In experiments on BAsO4 (I-4), the volume is 11.26 Å³/atom (diffraction). We ran MACE-MPA-0 (machine-learned potential) on cristobalite-type boron arsenate and found that its V/N is 12.3 A^3/atom.